DFT results

Task: estimate the r2SCAN meta-GGA result for Ti3Sn in Cmcm (no spin).
Answer: volume 17.9 Å³ per atom

Task: estimate the DFT (PBE) result for IrHf in F-43m.
Answer: volume 26.4 Å³ per atom

Task: estimate the r2SCAN meta-GGA result for W2ScCuO8 in P-1.
Answer: volume 11.9 Å³ per atom

Q: What does DFT (PBEsol) give for Ni2ZrHf in Amm2?
A: The volume is 15.9 Å³ per atom.

Q: What does r2SCAN meta-GGA give for NpSeS in Cmcm?
A: The volume is 24.0 Å³ per atom.

Task: estimate the r2SCAN meta-GGA result for CuCs3Br2F3 in C2/m.
Answer: volume 28.4 Å³ per atom

Task: estimate the r2SCAN meta-GGA result for AcSbO in P4/nmm (no spin).
Answer: volume 23.8 Å³ per atom

Task: estimate the r2SCAN meta-GGA result for SiB4O5N2 in Imm2.
Answer: volume 7.3 Å³ per atom

Q: What does r2SCAN meta-GGA give for SiB2O5 in C2?
A: The volume is 14.2 Å³ per atom.

Q: What does r2SCAN meta-GGA give for Ni3LiCs4O8 in Amm2?
A: The volume is 22.0 Å³ per atom.

Task: estimate the DFT (PBE) result for milotaite (PdSbSe).
Answer: volume 22.1 Å³ per atom
As measured, it has a volume of 21.02 Å³/atom (diffraction).

Task: estimate the r2SCAN+U+rVV10 result for TiCl2F in I4_1md.
Answer: volume 22.8 Å³ per atom

Q: What does r2SCAN meta-GGA give for Au2CaBaGe2 in P-3m1 (no spin)?
A: The volume is 24.2 Å³ per atom.

Q: What does r2SCAN meta-GGA give for Li2GeS3 in Fdd2?
A: The volume is 20.3 Å³ per atom.

Q: What does r2SCAN meta-GGA give for TiZr2B6 in P6/mmm?
A: The volume is 9.7 Å³ per atom.

Task: estimate the r2SCAN meta-GGA result for RhSr2NaO6 in P2_1.
Answer: volume 13.6 Å³ per atom

Task: estimate the r2SCAN+rVV10 result for POBrCl2 in Pnma.
Answer: volume 24.5 Å³ per atom

Task: estimate the r2SCAN meta-GGA result for BiLiO3 in Pnna.
Answer: volume 12.2 Å³ per atom

Q: What does r2SCAN meta-GGA give for CsGeSi4B in Ama2?
A: The volume is 20.2 Å³ per atom.

Task: estimate the r2SCAN+U+rVV10 result for FeTlCl3F in Amm2.
Answer: volume 24.2 Å³ per atom

Task: estimate the DFT (PBE) result for Os3PrB2 in P6/mmm.
Answer: volume 13.9 Å³ per atom

Task: estimate the r2SCAN+rVV10 result for PrKI6 in P2/m.
Answer: volume 45.0 Å³ per atom

Q: What does r2SCAN meta-GGA give for Mo2NbN2 in P6_3/mmc (no spin)?
A: The volume is 11.6 Å³ per atom.

Task: estimate the r2SCAN+rVV10 result for CrBe3O5H in P-3m1.
Answer: volume 7.4 Å³ per atom

Task: estimate the DFT (PBE) result for WNb3TiC5 in R3m.
Answer: volume 10.9 Å³ per atom

Task: estimate the r2SCAN meta-GGA result for Ir3Th7 in P6_3mc.
Answer: volume 27.7 Å³ per atom

Q: What does r2SCAN meta-GGA give for K2CoMnO4 in P4mm?
A: The volume is 14.4 Å³ per atom.

Q: What does r2SCAN meta-GGA give for SnCaK2O4 in C2/m?
A: The volume is 14.8 Å³ per atom.

Task: estimate the r2SCAN+U+rVV10 result for tetragonal CrRbF3 perovskite.
Answer: volume 15.0 Å³ per atom

Q: What does r2SCAN+D4 give for NO3 in Fmmm (no spin)?
A: The volume is 15.4 Å³ per atom.

Q: What does r2SCAN+rVV10 give for TiZrN2Cl2 in P2_1/m (no spin)?
A: The volume is 18.3 Å³ per atom.

Q: What does r2SCAN+rVV10 give for LiTlTeCl6 in P312?
A: The volume is 28.9 Å³ per atom.